Calculations on Hf3NbN4 (Pm-3m, No. 221) with SCAN yield a DOS within ~0.4 eV of E_F of 0.362 states/eV per atom.
Calculations on a slab model of the (110) surface of BN (about 9 Å thick, with gallium in place of the outermost boron) with PBE yield a DOS within ~0.2 eV of E_F of 0.200 states/eV per atom.
With LDA, we obtain for PdNiSi2 (Pmm2, No. 25) a DOS within ~0.2 eV of E_F of 0.289 states/eV per atom and an average v_F of 6.108 10⁵ m/s.
With PBEsol, we obtain for HfCoNiSi2 (I-4m2) a net magnetic moment μ of 0.2 Bohr magnetons per atom.
Calculations on the neutral Ca vacancy (V_Ca) in Rb2Ca2AsSb (P4mm, No. 99) (biaxially strained by +1.5% in the (001) plane, supercell of 24 atoms, pure-element chemical potentials) with SevenNet-0 (machine-learned potential) yield an E_form of 2.3 eV.
In experiments on undoped CeO2 (fluorite, Fm-3m), the band gap is 3.2 eV (single crystal, UV-visible absorption). With PBEsol0, we obtain for a Nd dopant on a Ce site (Nd_Ce) in ceria (CeO2) (1 in every 8 substituted) (remark: doubtful) a calculated width of the largest electronic gap close to E_F of 3.490 eV.
With AM05, we obtain for Hf2CN (R-3m) a DOS within ~0.4 eV of E_F of 0.219 states/eV per atom.
With PET-MAD-S 1.6 (machine-learned potential), we obtain for Cd substituting for Na (site 4 of 6) in Na3WN3 (Cc) (1 in 12) a substitutional energy of 1.0 eV.
Calculations on the (010) surface of Li2TiO3 (C2/c) (12.8 Å film) with rigid-ion Morse (force field) yield a surface energy per unit area of 2.1 J m⁻².
With HSE06, we obtain for a slab model of the (100) surface of Ga2O3 (thickness: approx. 12 Å) an ionization potential (IP) of 8.3 eV.
Calculations on Fe substituting for Ga (next to 2 As and 2 Sb) in Ga3As2Sb (Imm2) (16.7% Fe) with PBEsol (remark: doubtful: the moment doesn't fit the electron count, so bands are partly filled on this k-mesh) yield a net spin magnetic moment per cell of 2.711 μ_B and a largest local magnetic moment (spin contribution) of 2.296 μ_B.
Calculations on a (100) slab of Cu2GaBSe4 (I-4, No. 82) (13.3 Å thick film) with LDA yield a surface energy per unit area of 1.1 J m⁻².